Task: estimate the WC result for HfO2 (hafnium oxide) (Pa-3, #205) (constrained to the PtO2 lattice).
Answer: electron effective mass m* 0.56 m_0

Task: estimate the DFT (PBEsol) result for La2NiO4 (I4/mmm, #139) (strained +5.4% in shear between [100] and [001]) (remark: not the ground state).
Answer: density of electronic states g(E) within roughly 0.2 eV on either side of the Fermi level 0.262 states/eV per atom, spin polarization ratio near the Fermi energy -58.17 % and maximum local spin moment 0.362 Bohr magnetons
Measurements on unstrained La2NiO4 (phase not stated) find an ordered moment of 1.68 μB (for Ni, neutron diffraction).

Task: estimate the r2SCAN meta-GGA result for In5GaAs3Sb3 (P3m1).
Answer: formation enthalpy -0.3 eV per atom

Q: What does PET-MAD-S 1.6 (machine-learned potential) give for Ir7Sn (Fm-3m, #225) (uniaxial strain ∥ [110]: +1.6%)?
A: The strain energy Es is 4.652 meV/atom and the uniaxial stress (+ tensile, − compressive) is 6.101 GPa.

Q: What does HSE06 hybrid DFT give for WCu4 (R-3m, #166)?
A: The volume per atom is 13 Å^3/atom.

Q: What does DFT (PBEsol) give for LaPtAu2 (C2/c)?
A: The volume per atom is 21 Å^3/atom.

Q: What does HSE06 hybrid DFT give for Ba4CuAgAu2O8 (I4/mmm, #139) (pressurized to 2.5 GPa)?
A: The theoretical VBM–CBM gap is 0.0 eV.

Task: estimate the r2SCAN meta-GGA result for BaHOBr (P6_3mc, #186).
Answer: theoretical density 4.103 g/cm^3, average nearest-neighbour interatomic distance 1.925 angstrom, a 4.471 angstrom, unit cell dimension c 10.96 angstrom and mean bond length between the Ba site and its 3 nearest neighbours 2.665 angstrom

Q: What does DFT (PBEsol) give for β-yttrium disilicate (pressurized to 3 GPa)?
A: The volume per atom is 13 Å^3/atom.
As measured, Y2Si2O7 (C2/m) at ambient pressure has a volume of 12.91 Å³/atom (100 K, diffraction).

Q: What does optB88-vdW give for Ru4CoAu4 (I4/mmm, #139)?
A: The net spin moment is 0.3 μB per atom.

Task: estimate the HISS result for CrB-type manganese monoboride.
Answer: density of electronic states g(E) within roughly 0.2 eV on either side of the Fermi level 0.229 states/eV per atom, spin polarization ratio near the Fermi energy -14.91 % and maximum local spin moment 2.878 Bohr magnetons

Task: estimate the SevenNet-l3i5 (machine-learned potential) result for CoNi2Ga (P4/mmm) (remark: without LO-TO splitting).
Answer: highest optical phonon frequency at Γ 276 cm-1

Task: estimate the AM05 result for SrB6 (strontium hexaboride) (Pm-3m, #221) (uniaxial strain ∥ [110]: -2.25%).
Answer: volume per atom 10 Å^3/atom

Q: What does rVV10 give for PtV2S6 (C2/m, #12) (pressurized to 6 GPa)?
A: The volume per atom is 16 Å^3/atom.

Task: estimate the DFT (PBEsol) result for Cu2ZnGeS4 (copper zinc germanium sulfide) (Ama2, #40).
Answer: volume per atom 18 Å^3/atom

Task: estimate the r2SCAN meta-GGA result for V3Se4 (P-1, #2) (uniaxial strain ∥ [001]: +0.75%) (remark: doubtful: it relaxed to a cell whose proportions differ from the given one's by over 8%).
Answer: volume per atom 20 Å^3/atom
In experiments on unstrained V3Se4 (C2/m), the volume is 18.24 Å³/atom (diffraction).